Compound & Symmetry & Functional & Result & experiment \\
\hline
RbMgNbO4 & Pna21 & HSE06 & calculated Eg (direct) 5.92 eV & - \\
tetragonal Ti6VTc3O20 & I41md, No. 109 & r²SCAN+U & calculated Eg (direct) 0.71 eV & - \\
orthorhombic BiCo2GaO5 & Pca21, No. 29 & r²SCAN+U+rVV10 & calculated Eg (direct) 1.95 eV & - \\
rhombohedral MgMnO2 & R-3m, No. 166 & r²SCAN+U & calculated Eg (direct) 2.75 eV & - \\
trigonal AgSbTeO6 & P-31c, No. 163 & r²SCANh & calculated Eg (direct) 1.73 eV; calculated electronic band gap Eg with SOC included 1.69 eV; volumetric mass density 6.08 g/cm3; E_hull (compound itself excluded from the hull) -18 meV per atom & - \\
tetragonal ZnCr2ZrSe6 & I41/amd, No. 141 & r²SCAN+rVV10 & calculated Eg (direct) 0.24 eV & - \\
tetragonal lithium thiogallate (LiGaS2) & I-42d, No. 122 & r²SCANh & calculated Eg (direct) 4.30 eV; calculated electronic band gap Eg with SOC included 4.29 eV; volumetric mass density 2.93 g/cm3; E_hull (compound itself excluded from the hull) -105 meV per atom & LiGaS2 (Pna21): optical gap 4.02 eV (at 80 K, from a Tauc plot of absorption, on a single crystal), band gap 4.15 eV, density 2.94 g/cm³ (calculated X-ray density) \\
triclinic CsBaYAl2V8Si14O46 & P1, No. 1 & r²SCAN+U+rVV10 & calculated Eg (direct) 0.55 eV; calculated electronic band gap Eg with SOC included 0.55 eV & - \\
monoclinic CuIn2Si2N5 & C2, No. 5 & r²SCAN & calculated Eg (direct) 0.50 eV & - \\
Na21CaZr12O35(NO2) & Cm & HSE06 & calculated Eg (direct) 4.35 eV; volumetric mass density 4.00 g/cm3; E_hull (compound itself excluded from the hull) 57 meV per atom & - \\
monoclinic Mg2Ti2Se5 & P21/m, No. 11 & r²SCAN+rVV10 & calculated Eg (direct) 0.25 eV & - \\
triclinic Sc2CrMoN4 & P1, No. 1 & HSE06 & calculated Eg (direct) 1.66 eV & - \\